{"compound": "uncovered (110) face of molybdenum", "system": "C atom (bonded to 3 H and N; one of 9 alike) of intact adsorbed Ta(NMe2)5, adsorbed at an areal density of 0.89/nm²", "method": "r2SCAN on r2SCAN+rVV10 geometries", "remark": "partly dissociated, with a bond stretched by over 18%; at best metastable, as a reacted form is lower", "ground-state q_Bader(C) [e]": 0.31, "Bader charge of C with the core hole (hole charge included) [e]": -0.82, "Bader electron gain ΔN of the adsorbate in response to core ionization (overestimates the transferred charge)": 0.63, "highest minus lowest initial-state C 1s core-level shift (CLS) among like atoms [eV]": 0.66}
{"compound": "CuAu-ordered GaAlAs2", "system": "Ir-on-Al substitution, ordered alloy, at the chemical-potential limit that minimizes the defect formation energy, μ_Ir = -1.11 eV and μ_Al = -0.96 eV referenced to the elements", "method": "r2SCAN with HSE06 band edges", "remark": "the defect may not keep this charge in a larger cell; not checked against measurements", "defect formation energy ΔHD,q (q = -3, EF = EV) [eV]": 8.39}
{"compound": "monoclinic HfO2", "space_group": "P21/c", "system": "Cr on Hf's site, charge -2, spin 2, about C1 symmetry, nucleus: Cr with 4 O at 1.98 to 2.13 Å, part of the defect and with the most spin", "method": "r2SCAN on HSE06 geometries", "remark": "not checked against measurements", "eQV_zz/h at the ⁵³Cr nucleus [MHz]": -10.8}
{"compound": "third transition state in the aqueous cleavage of the Si-O bond of SiF3-OPO(OH)2 (a cluster model of phosphosilicate glass) by HF with H3O⁺", "system": "3 further explicit waters, etchant at 1 mol/L, its parts already together, associative path; at this point: Si-O breaks", "method": "B3LYP-D4/C-PCM", "distance between the central Si and the leaving O [Å]": 3.062, "imaginary frequency (absolute value) [cm⁻¹]": 51}
{"compound": "AlN", "space_group": "P63mc", "system": "wurtzite structure, in uniaxial strain normal to (11-20), lateral lattice held", "method": "GGA-PBEsol", "remark": "not checked against measurements; in r2SCAN an instability sets in before the peak", "theoretical strength in uniaxial strain, taken at the first true-stress peak [GPa]": 48.4, "engineering tensile strain at peak stress [%]": 27}
{"compound": "tricobalt boride", "space_group": "Pnma", "method": "r2SCAN+rVV10//rev-vdW-DF2", "remark": "only collinear orders in a small cell were searched", "M_tot per f.u. [μ_B]": 4.26, "site magnetic moment (max.) [μ_B]": 1.45, "expt.": "ordered moment 1.116 μB (for Co, saturation magnetization)"}
{"compound": "CH3CHCO on Co(0001)", "method": "r2SCAN+rVV10//rev-vdW-DF2", "remark": "the same calculation in rev-vdW-DF2 missed its lab check on binding energies", "harmonic-oscillator adsorption free energy at 10 Pa, 200 °C [eV]": -0.31, "harmonic-oscillator adsorption free energy at 10 Pa, 300 °C [eV]": -0.03, "harmonic-oscillator adsorption free energy at 10 Pa, 400 °C [eV]": 0.24}
{"compound": "4H-silicon carbide", "system": "Be-on-Si substitution, 4H polytype, Si(h) site, q = -2, no phonon-carrier scattering, defect concentration 1×10²⁰ cm⁻³, directionally averaged", "method": "r2SCAN + T-matrix and Boltzmann transport", "remark": "this method missed its lab check on dopants that give free carriers; the defect's scattering is probably a little low; the change in the bonds probably reaches beyond the atoms calculated", "κph at 300 K for a 20 nm phonon-boundary scattering length [W/m·K]": 28.2, "κph at 300 K for a 100 nm phonon-boundary scattering length [W/m·K]": 73.6, "κph at 300 K for a 1000 nm phonon-boundary scattering length [W/m·K]": 174}
{"compound": "MoSi2", "space_group": "I4/mmm", "system": "free-standing 0.58 nm diameter [110] nanowire, 9 atoms per repeat, as Mo3Si6", "method": "r2SCAN meta-GGA", "remark": "partly reconstructed from the ideal cut", "mean bond-length relaxation (d_relaxed − d_ideal)/d_ideal from the ideal cut [%]": -0.1, "maximum internuclear distance across the wire [Å]": 5.1}
{"compound": "removal of one fluorine atom from an isolated CHFBr2 molecule to leave CHBr2", "method": "ωB97M-V//ωB97X-D3(BJ)", "remark": "not checked against measurements", "bond dissociation energy D_0 [eV]": 4.63}
{"compound": "gallium nitride", "system": "Sb-on-Ga substitution, charge +1, spin 1/2, about C3v symmetry, nucleus: Ga with 4 N at 1.93 to 1.97 Å, 5.16 Å from the atom with the most spin, mean of 3 alike", "method": "PBEsol on HSE06 geometries", "CQ(⁶⁹Ga) [MHz]": 15.6, "Voronoi atomic spin population ρ [electrons]": 0.006}
{"compound": "wurtzite beryllium oxide", "system": "Co interstitial defect, each chemical potential set to the energy per atom of the pure element", "method": "rev-vdW-DF2 with HSE06 band edges", "remark": "a lower state may be missing; not checked against measurements", "E_form (EF at midgap) [eV]": 8.83, "most stable charge state with the Fermi level at midgap [e]": 1}
{"compound": "clean (110) facet of W", "system": "MoOCl4 adsorbed on a full inhibitor layer of acetic acid (bound by AcOH → C2H3O2* + ½ H2; 7.4 per nm²), lateral cell area: 1.48 nm²", "method": "transition-state theory on optB88-vdW//r2SCAN+rVV10", "remark": "not checked against measurements; each molecule is taken to wait as the bound ion; the adsorbed precursor is ionized, so this holds only at about one per cell; with estimated vibrations", "kB T² d ln k_des/dT for molecular desorption at 400 °C [eV]": 1.94, "log10[k_des,mol (s⁻¹)] at 250 °C": -2.1, "log10[k_des,mol (s⁻¹)] at 400 °C": 2.1, "log10[k_des,mol (s⁻¹)] at 550 °C": 4.7}
{"compound": "bare Cu(111) versus methylated amorphous SiO2 (a model of SiOCH), with 2.8 Si-CH3 and 1.4 OH per nm²", "system": "initial uptake of bis(cyclopentadienyl)cobalt after the inhibitor acetic acid (100 Pa; a layer with a one-molecule gap in each cell wherever it stays, which leaves SiOCH with none), precursor at 10 Pa", "method": "transition-state theory on rev-vdW-DF2//r2SCAN+rVV10 (no better than guessing on published processes)", "remark": "this method missed its lab check on sticking probabilities; first steps on ideal surfaces, not a film's selectivity; one patch of a glass that a learned potential made; the slab may have a lower form; this approach missed its lab check on selectivity; uptake on Cu(111) is rough", "log10 of the ratio of the uptake rate on Cu(111) to that on SiOCH at 150 °C": -6.2, "log10 of the ratio of the uptake rate on Cu(111) to that on SiOCH at 250 °C": -6.1, "log10 of the ratio of the uptake rate on Cu(111) to that on SiOCH at 350 °C": 5.4}
{"compound": "isolated neutral Cs–Pb atom pair", "system": "lowest-energy state found, with respect to the isolated atoms", "method": "scalar-relativistic LDA", "remark": "not checked against measurements", "pair interaction energy at an interatomic distance of 0.4 Å [eV]": 9407.2, "pair interaction energy at an interatomic distance of 0.45 Å [eV]": 6619.7, "pair interaction energy at an interatomic distance of 0.5 Å [eV]": 4817.6, "pair interaction energy at an interatomic distance of 0.6 Å [eV]": 2688.7, "pair interaction energy at an interatomic distance of 0.7 Å [eV]": 1567.7, "pair interaction energy at an interatomic distance of 0.8 Å [eV]": 964.0}
{"compound": "amorphous In-Ga-Zn oxide (In:Ga:Zn = 1:1:2)", "system": "Zn atom (bonded to 4 O; 2.47 Å from the defect) at an O vacancy holding two H (charge +2; as one H on metal and a hydroxyl; the missing O was bonded to 2 In and 2 Zn; nearest metals In at 2.0 Å, Zn at 2.5 Å, In at 2.8 Å, Zn at 3.1 Å and Zn at 3.5 Å)", "method": "HSE06 on r2SCAN geometries", "remark": "such values missed their lab check; a learned potential made the glass", "⁶⁷Zn quadrupole coupling C_Q (eQV_zz/h) [MHz]": 23.6}